First-principles data

MACE-MPA-0 (machine-learned potential) run on tetragonal scandium aluminate in I4/mcm, No. 140 finished: volume = 9.6 Å^3/atom [measured: ScAlO3 (Pnma): volume = 9.30 Å³/atom (293 K, diffraction)]
DFT-LDA run on monoclinic TiPdNi2Si4 in Pm, No. 6 finished: mean density of states in a window of roughly ±0.2 eV centred on E_F = 0.564 states/eV per atom
GGA-PBEsol run on tetragonal ordered Sr0.5Ca0.5WS3 in P4/mmm, No. 123 finished: volume = 20.7 Å^3/atom
LAK run on tetragonal ordered Li2Zr0.5Ti0.5SiO5 in P4mm, No. 99 finished: CBM effective mass = 2.48 m0
GGA-PBE run on hexagonal SrZrAg2Pb2 in P-62m, No. 189, at 2 GPa finished: volume = 24.7 Å^3/atom
HSE06@PBE run on orthorhombic Al3PN2 in Cmc21, No. 36, -4.5% uniaxial strain along [001] finished: calculated band-gap energy = 2.91 eV
GGA-PBE run on orthorhombic W3Ni2Al4 in C222, No. 21, at 5 GPa finished: mean density of states in a window of roughly ±0.2 eV centred on E_F = 0.718 states/eV per atom
PBE+D3(BJ) run on monoclinic In3PAsSb in Cm, No. 8, +3% uniaxial strain along [100] finished: calculated band-gap energy = 0.00 eV
r2SCAN+rVV10 run on HfTe2 in P-3m1, +2% biaxial strain in the (0001) plane (remark: without LO-TO splitting) finished: ω_max(Γ) = 174 cm^-1
GGA-PBE run on BiMnO3 in R3m finished: net magnetization = 0.80 μB/atom [measured: BiMnO3 (monoclinic perovskite, C2/c): saturation moment per atom = 0.72 μB]
r2SCAN+D3(BJ) run on monoclinic antimony selenide in C2/m, No. 12 finished: ρ_calc = 5.707 g cm⁻³, average nearest-neighbor distance = 2.625 Å, lattice parameter a = 14.65 Å, length of lattice vector b = 3.954 Å, unit-cell edge length c = 9.712 Å, conventional unit-cell parameter β = 96.16 deg [measured: Sb2Se3 (orthorhombic, Pnma): density = 5.81 g/cm³ (298 K)]
DFT-LDA run on tetragonal BaPbF4 in P4/nmm, No. 129 (remark: doubtful: it includes the strain energy of another functional's geometry) finished: ΔE_f = -3.24 eV per atom
DFT-LDA run on Bi3SbS6 in R3m finished: calculated band-gap energy = 0.32 eV
MACE-MPA-0 (machine-learned potential) run on orthorhombic AuCuSn8 in C222, No. 21 finished: volume = 25.4 Å^3/atom
DFT-LDA run on rock-salt ZnO in Fm-3m finished: E − E(P42/mnm) = 76.57 meV/atom
SCAN run on ZrMoS4 in P-6m2 (remark: doubtful) finished: mean density of states in a window of roughly ±0.2 eV centred on E_F = 0.140 states/eV per atom